First-principles data

HfPtSi<sub>2</sub> [Pmn2<sub>1</sub>, #31] | GGA-PBEsol | electronic density of states near the Fermi level (within about 0.2 eV) 0.290 states/eV per atom
Na<sub>2</sub>FBr [P4/mmm, #123] | GGA-PBEsol | formation energy -2.00 eV per atom
Pb₂SeSO₆ [Pm], -1% biaxial strain in the (010) plane | HSE06@PBE | calculated band gap 4.13 eV
CaCr<sub>2</sub>GeO<sub>6</sub> [Cc, #9] | PBE+U | maximum atom-resolved spin moment 2.960 Bohr magnetons
ScInO3 [R3c] | mBJ | calculated minimum direct band gap 4.794 eV
K3Mn2ZnF9 [P4/mmm] | PBE+U | unit-cell edge length a 4.228 Å | c-axis length 12.63 Å
Al<sub>3</sub>As<sub>2</sub>Sb [P3m1, #156], biaxial ε<sub>∥</sub> = +1%, (10-10) plane | GGA-PBEsol | harmonic average of the effective mass of holes over crystal directions 0.220 m_0 | energy difference ΔE with respect to the unstrained lattice 1.952 meV/atom | avg. in-plane stress (+ = tension) 1.248 GPa
calcite CaCO3 [R-3c], at 6 GPa | GGA-PBEsol | calculated minimum direct band gap 5.137 eV
CuGeAl<sub>2</sub>S<sub>5</sub> [P3m1, #156] | SevenNet-0 (machine-learned potential) (remark: doubtful: it includes the strain energy of another functional's geometry) | formation energy -0.56 eV per atom
Sc<sub>2</sub>AlP<sub>3</sub> [P-6m2, #187], at a pressure of 5 GPa | GGA-PBEsol | volume per atom 17.0 Å^3/atom
Li<sub>2</sub>NbBiO<sub>6</sub> [R3, #146], -1% uniaxial deformation along [0001] | GGA-PBE | volume per atom 12.3 Å^3/atom
Mg2Ni3P [R-3m], +1% uniaxial strain along [0001] | GGA-PBE | unit-cell edge length a 4.976 Å | c-axis length 10.96 Å | mass per unit volume 5.419 g/cm^3 | ⟨d<sub>NN</sub>⟩ 2.446 Å | minimum first-shell distance around P 2.324 Å | longest P–neighbour distance in the first coordination sphere 2.324 Å; vs observed: unstrained Mg2Ni3P (R-3m): a = 4.971, c = 10.961 Å (X-ray diffraction)
Co<sub>3</sub>Ni<sub>2</sub>Si<sub>10</sub> [C2/m, #12], -1% uniaxial deformation along [100] | GGA-PBEsol | electronic density of states near the Fermi level (within about 0.4 eV) 0.219 states/eV per atom | energy difference ΔE with respect to the unstrained lattice 1.008 meV/atom | σ<sub>uniaxial</sub> (tensile > 0) -2.565 GPa
ordered CdSe<sub>0.5</sub>S<sub>0.5</sub> [P-4m2, #115], +1% uniaxial deformation along [100] | PBE+D3(BJ) | effective mass of electrons 0.09 m_0
ordered Zr<sub>0.25</sub>Ti<sub>0.75</sub>O<sub>2</sub> [C222, #21], shear strain of +2.4% between the [100] and [010] directions | HSE06 hybrid DFT (remark: doubtful: the cells may differ in a second way, such as a distortion that only some of them made, so their differences needn't come from the stated change) | calculated band gap 3.78 eV
Mo<sub>2</sub>N [I4<sub>1</sub>/amd, #141] | GGA-PBE | electronic density of states near the Fermi level (within about 0.2 eV) 0.706 states/eV per atom
ZnSiN2 [R3m], +3% biaxial strain in the (10-10) plane | HSE06 hybrid DFT | calculated minimum direct band gap 1.660 eV
ScAlO3 [C2/m], -0.8% biaxial strain in the (001) plane | GGA-PBEsol (remark: without LO-TO splitting) | ω<sub>max</sub>(Γ) 775 cm^-1
VPd3 [Pm-3m] | DFT-LDA (remark: not the ground state) | electronic density of states near the Fermi level (within about 0.2 eV) 1.210 states/eV per atom | Fermi-surface average of v<sub>F</sub> 2.209 10⁵ m/s | electron spin polarization in an energy window around E<sub>F</sub> 89.00 % | maximum atom-resolved spin moment 1.431 Bohr magnetons
wurtzite AlN [P6<sub>3</sub>mc, #186] | PET-MAD-S 1.6+D3(BJ) (machine-learned potential) (remark: without LO-TO splitting) | ω<sub>max</sub>(Γ) 741 cm^-1; vs observed: AlN (F-43m): highest zone-centre phonon = 646 cm⁻¹ (film, infrared spectroscopic ellipsometry)
rhombohedral graphite (C), input structure in space group C2/m | DFT-LDA | volume per atom 8.3 Å^3/atom; vs observed: volume = 8.74 Å³/atom (diffraction)
PbSi<sub>2</sub>N<sub>4</sub> [P2<sub>1</sub>/m, #11] | GFN1-xTB (tight binding) | harmonic average of the effective mass of holes over crystal directions 1.354 m_0 | VRH shear modulus G 44.12 GPa | Young's modulus (Voigt–Reuss–Hill average) 116.0 GPa | Poisson's ratio (Voigt–Reuss–Hill average) 0.314 | longitudinal wave velocity of the polycrystalline aggregate 5.432 km s⁻¹
In<sub>5</sub>GaP<sub>6</sub> [P3m1, #156] | GGA-PBE | formation energy -0.24 eV per atom
LiMo<sub>3</sub>S<sub>6</sub> [P-3m1, #164] | DFT-LDA | electronic density of states near the Fermi level (within about 0.2 eV) 0.561 states/eV per atom